Computed values

GaBa3N3 (space group P63/m); DFT-r2SCAN; density: 5.43 g/cm³; energy above competing phases: -10 meV/atom; cohesive energy: 4.03 eV/atom
In3AuPd2Ti3Li2 (space group Imm2), start: r²SCAN; G₀W₀@r²SCAN; least direct gap by G0W0 from r2SCAN: 0.70 eV; excess of the least direct gap over the band gap by G0W0 from r2SCAN: 0.09 eV
W3TiO8 (space group P3m1), temperature: 300, grain: 50; r²SCAN+U; lattice thermal conductivity in its best direction at 300 K by the Boltzmann equation in r2SCAN+U: 16.21 W/(m K); mean lattice thermal conductivity with one isotope of each element at 300 K by the Boltzmann equation in r2SCAN+U: 14.32 W/(m K); share of the heat-carrying phonons' scattering that is by four-phonon collisions at 300 K by the Boltzmann equation in r2SCAN+U: 2.5 %; free path beyond which half of the heat is carried at 300 K by the Boltzmann equation in r2SCAN+U: 107.8 nm; lattice thermal conductivity along a at 300 K by the Boltzmann equation in r2SCAN+U: 16.21 W/(m K); lattice thermal conductivity along b at 300 K by the Boltzmann equation in r2SCAN+U: 16.21 W/(m K)
Mo2WSe2S4 (space group R3m); HSE06+D3; calculated least direct gap: 1.21 eV; calculated band gap with spin-orbit coupling: 0.94 eV; density: 7.02 g/cm³; energy above competing phases: 35 meV/atom
WO3 (space group Pc); DFT-HSE06; volume: 14.2 Å³/atom; vs measured: WO3 (P21/c): volume = 13.22 Å³/atom (diffraction)
AuBe2 (space group P63/mmc), (10-10) surface; DFT-r2SCAN; surface energy: 1.56 J/m2
Rh2PbO4 (space group P21/m); DFT-HSE06; calculated band gap: 2.07 eV
Pt2CuCaO6 (space group Cmmm), temperature: 300; Boltzmann equation in PET-OMat, on a structure that the potential relaxed and DFT didn't (remark: without scattering by spins); mean lattice thermal conductivity at 300 K by the Boltzmann equation in a learned potential: 28.16 W/(m K); lattice thermal conductivity in its best direction at 300 K by the Boltzmann equation in a learned potential: 41.76 W/(m K); lattice thermal conductivity in its worst direction at 300 K by the Boltzmann equation in a learned potential: 16.39 W/(m K); ratio of the best direction's lattice thermal conductivity to the worst's at 300 K by the Boltzmann equation in a learned potential: 2.55; mean lattice thermal conductivity with one isotope of each element at 300 K by the Boltzmann equation in a learned potential: 28.52 W/(m K); lattice thermal conductivity along a at 300 K by the Boltzmann equation in a learned potential: 26.34 W/(m K)